LiAg2 (No. 227), (001) in-plane biaxial strain of -2% by DFT-PBE -> DOS within ~0.2 eV of E_F 0.319 states/eV per atom, E_strain 3.536 meV per atom, average in-plane normal stress (+ tensile, − compressive) -1.507 GPa
KSbN2O8 (R-3), -1.5% biaxial strain in the (0001) plane by DFT-PBE -> cell volume per atom 12 Å3/atom
titanium dioxide (TiO2) (No. 181), (0001) in-plane biaxial strain of -3% by SevenNet-0 (machine-learned potential) -> cell volume per atom 20 Å3/atom [measured: unstrained TiO2 (P42/mnm): volume = 10.41 Å³/atom (diffraction)]
Co21Ga2C6 (No. 225) by DFT-PBE -> net magnetization 0.6 Bohr magnetons per atom
copper germanium telluride (Cu2GeTe3) (No. 44), (100) in-plane biaxial strain of +1% by DFT-PBEsol -> cell volume per atom 27 Å3/atom
Ru4GeSi3 (R3), +4.5% uniaxial strain along [0001] by PBEsol0 (remark: doubtful: the step to a band edge, which was taken from another method's bands, may not hold here) -> theoretical smallest valence-to-conduction band gap at the same k-point 1.308 eV
RuPt (No. 187), (11-20) in-plane biaxial strain of +3% by optB88-vdW -> theoretical energy band gap 0.0 eV
BaGe6N8 (No. 44) by PET-MAD-S 1.6 (machine-learned potential) -> cell volume per atom 14 Å3/atom
WCo7 (No. 25), at the lattice parameters of FeCo7 by DFT-PBE -> DOS within ~0.2 eV of E_F 1.073 states/eV per atom, spin polarization around the Fermi energy -28.91 %, largest atomic spin magnetic moment 1.569 μ_B
Mo2SeS3, free-standing 2D crystal, uniaxial strain ε_xx = +0.8%, x ∥ shortest lattice vector by PW91 -> valence band maximum below the vacuum level 5.8 eV
cubic perovskite barium ruthenate, 4 GPa by HSEsol (remark: doubtful) -> net magnetization 0.4 Bohr magnetons per atom [measured: BaRuO3 (3C cubic perovskite, Pm-3m) at ambient pressure: saturation moment per atom = 0.16 μB]
ZrHfO4 (No. 115), 6 GPa by HSE06@PBE -> theoretical energy band gap 6.3 eV
SrTi2SnS6 (No. 123), 6 GPa by vdW-DF -> DOS within ~0.2 eV of E_F 0.282 states/eV per atom
Hf3GeO8 (P-4m2) by HSE06@PBE -> theoretical energy band gap 2.5 eV
GeSb2Se2Te2, free-standing 2D crystal by rVV10 -> unit-cell parameter a 4.176 angstrom, average distance from each atom to its closest neighbor 2.908 angstrom, distance between the outermost atomic planes 11.02 angstrom, shortest bond length from Se to its first coordination sphere 2.702 angstrom, longest center-to-vertex distance in the Se coordination polyhedron 2.863 angstrom
CaCoMnO4 (No. 62) by PBE+U -> unit-cell parameter a 9.150 angstrom, unit-cell parameter b 3.135 angstrom, length of lattice vector c 10.53 angstrom